BaPdNiAs$_2$ (space group I-4m2, No. 119), biaxial ε$_∥$ = -1%, (110) plane | vdW-DF | density of electronic states g(E) within roughly 0.2 eV on either side of the Fermi level 0.749 states/eV per atom | strain energy E$_s$ 0.671 meV atom⁻¹ | average of the two in-plane principal stresses (tension taken as positive) -0.640 GPa
Sn$_6$Ge$_3$Si (space group R3m, No. 160), biaxial ε$_∥$ = -0.8%, (0001) plane | GGA-PBE | cell parameter a 4.398 Å | c 55.01 Å | density 5.181 g/cm3 | avg. NN distance r$_{NN}$ 2.674 Å | shortest Sn–neighbor distance in the first coordination shell 2.620 Å | maximum first-shell bond length around tin 2.871 Å
Sn$_2$Ge$_3$Si$_7$ (space group Cm, No. 8) | r²SCAN | mean atomic volume 22.8 Å^3/atom
willemite-II Si$_3$N$_4$, biaxial ε$_∥$ = +1%, (111) plane | GFN1-xTB (tight binding) | electron band mass 0.70 mₑ; vs lab value: Si3N4 (amorphous): electron mass = 0.5 m_e (film, approximate value)
rocksalt ZrN | r²SCAN | bulk modulus 264 GPa; vs lab value: bulk modulus = 248 GPa
ZrTi$_3$Si$_8$ (space group Pmm2, No. 25) | GGA-PBEsol | density 4.379 g/cm3 | avg. NN distance r$_{NN}$ 2.506 Å | cell parameter a 3.556 Å | lattice parameter b 3.579 Å | c 13.69 Å | average Zr-site bond length (10 nearest neighbors) 2.773 Å
CuPt-ordered In$_2$AsSb (space group R3m, No. 160) | GGA-PBE | cell parameter a 4.536 Å | c 22.24 Å | density 5.359 g/cm3 | avg. NN distance r$_{NN}$ 2.730 Å
Ba$_2$TiRuO$_6$ (space group Fm-3m, No. 225) | SevenNet-l3i5 (machine-learned potential) | polycrystalline longitudinal sound velocity 6.454 km s⁻¹ | polycrystalline transverse sound velocity 3.601 km s⁻¹ | elastic Debye temperature θ$_D$ 504.6 K